Bi₃ScSb₂Te₉ (space group No. 156) | HSE06+D3(BJ) | calculated widest gap near the Fermi level: 0.706 eV | calculated gap between filled and empty levels: 0.706 eV
Hf4Si3Ge (space group Pm-3m) | PET-OMAD-S (machine-learned potential) | volume: 18.7 Å³ per atom
1T-titanium diselenide (space group No. 164), point defect Re_Ti, with 25% rhenium | rev-vdW-DF2 | density of states within about 0.4 eV of the Fermi level: 0.592 states/eV per atom
Al₂In₄P₃Sb₃ (space group No. 146) | r2SCAN | density: 4.768 g/cm³ | mean distance to the nearest neighbour: 2.577 Å | lattice constant a: 7.400 Å | lattice constant c: 21.41 Å | mean distance from Sb to its 4 nearest neighbours: 2.733 Å
Al₉Nb₂Ti (space group No. 69), neutral point defect v_Nb, 36 atoms per supercell | r2SCAN | mean outward shift of the defect site's first shell of neighbours: -0.028 Å | largest shift of a host atom: 0.138 Å
GaScN₂ (space group No. 8), (010) surface plane, film thickness 8.4 Å | SG4 | ionization potential: 4.07 eV
Ba2RuAlO6 (space group Fm-3m) | LDA (VWN) (remark: not the ground state) | density of states within about 0.4 eV of the Fermi level: 0.381 states/eV per atom | spin polarisation near the Fermi level: 10.49 % | largest spin moment on one atom: 1.274 μB
SnSiGe₂ (space group No. 26), point defect Al_Sn (site 2 of 2), sublattice concentration 1/8 | r2SCAN (remark: doubtful) | substitution energy: -0.18 eV
Ir₃Nb (space group No. 194) | r2SCAN | density of states within about 0.4 eV of the Fermi level: 0.385 states/eV per atom | shear modulus (Hill average): 200.7 GPa | Young's modulus (Hill average): 502.7 GPa | elastic constant C11: 622.8 GPa | elastic constant C12: 200.3 GPa | elastic constant C13: 180.0 GPa
Pt₂SSe₃, two-dimensional (2D) nanosheet | r2SCAN | electron affinity: 4.44 eV
CdZn2S2Te (space group P3m1), (11-20) surface, 4.1 Å film | HSE06 | calculated band gap: 3.28 eV
SrIr6SiAs3 (space group P-6m2), neutral As vacancy, 33-atom cell, from the pure elements | r2SCAN+SOC (remark: doubtful: it includes the strain energy of another functional's geometry) | defect formation energy: 2.24 eV
In₃Sc₂N₅ (space group No. 160) | HSE06 | energy of formation: -0.65 eV per atom
BeLa3LuS7 (space group P63), Br substituting for S (site 1 of 3), 1 in 14 | r2SCAN (remark: doubtful: the moment doesn't fit the electron count, so bands are partly filled on this k-mesh) | calculated widest gap near the Fermi level: 1.781 eV | calculated gap between filled and empty levels: 0.000 eV
Pt₂IrNb₃ (space group No. 123), (110) surface plane, film thickness 4.0 Å | HSE06 | density of states within about 0.2 eV of the Fermi level: 0.805 states/eV per atom
V13W3 (space group Amm2), Mo substituting for W (next to 12 V and 2 W), 1 in 6 | HSE06 | density of states within about 0.4 eV of the Fermi level: 1.121 states/eV per atom
Sn₂InAu₄ (space group No. 55), (010) surface plane, film thickness 15.6 Å | MS-PBEl | work function: 4.31 eV
MgBa₂F₆ (space group No. 164), (10-10) surface plane, film thickness 19.9 Å | HSE06 | ionization potential: 7.25 eV
Co₇Rh₃ (space group No. 8) | PBEsol (remark: doubtful: it relaxed to a cell whose proportions differ from the given one's by over 8%) | density of states within about 0.4 eV of the Fermi level: 1.183 states/eV per atom | spin polarisation near the Fermi level: -15.41 % | largest spin moment on one atom: 1.797 μB
B5P2AsBi2 (space group P1) | HSE06 | hole mass (harmonic mean over directions): 0.350 m_e | shear modulus (Hill average): 117.7 GPa | Young's modulus (Hill average): 271.1 GPa | Poisson's ratio (Hill average): 0.151 | longitudinal speed of sound in a polycrystal: 6.494 km/s | transverse speed of sound in a polycrystal: 4.163 km/s
SnSr₂S₃ (space group No. 15), (001) surface plane, film thickness 15.9 Å | r2SCAN | electron affinity: 1.43 eV
In₅As₃S₃ (space group No. 6), neutral point defect v_In (next to 3 As and 1 S), 33-site supercell, all Δμ = 0 relative to the elemental phases | r2SCAN | defect formation energy: 3.84 eV
TiIrPdCu (space group F-43m), (110) surface, 10.7 Å film | rev-vdW-DF2 | density of states within about 0.2 eV of the Fermi level: 0.467 states/eV per atom
Cu₂B₂S₃Se (space group No. 5), point defect As_S (site 2 of 2), sublattice concentration 1/12 | MACE-MPA-0 (machine-learned potential) | substitution energy: 1.22 eV
Y₄As₃Sb (space group No. 65), point defect Ge_Sb, sublattice concentration 1/4 | mBEEF (remark: doubtful: it includes the strain energy of another functional's geometry) | substitution energy: 1.12 eV
Zr₃S₂Se₃Te, neutral point defect v_Zr (next to 1 S, 4 Se and 1 Te) in a sheet, 27-site supercell, all Δμ = 0 relative to the elemental phases | r2SCAN+SOC (remark: doubtful: it includes the strain energy of another functional's geometry) | defect formation energy: 5.68 eV
delta-phase Zr₃Y₄O₁₂, (10-11) surface plane, film thickness 9.6 Å | LDA (remark: doubtful: it includes the strain energy of another functional's geometry) | surface energy: 1.74 J/m²
TiCu2 (space group P6/mmm) | PBEsol | volume: 12.8 Å³ per atom
AuSr₂N (space group No. 11) | PET-OMat-S (machine-learned potential) | volume: 24.2 Å³ per atom [measured: AuSr2N (Cmcm): volume = 23.61 Å³/atom (diffraction)]
ZrMoWO8 (space group Cc) | HSE06 | calculated band gap: 4.53 eV
Pd₁₄MgSb (space group No. 123), point defect Cd_Pd (site 1 of 5), sublattice concentration 1/28 | r2SCAN | lattice constant a: 5.629 Å | lattice constant c: 7.770 Å | mean distance from the doped site to its 12 nearest neighbours: 2.808 Å | change in volume per atom: 0.853 %
GaAl₃Ag₈ (space group No. 8) | PET-MAD-S 1.6 (machine-learned potential) | bulk modulus: 83 GPa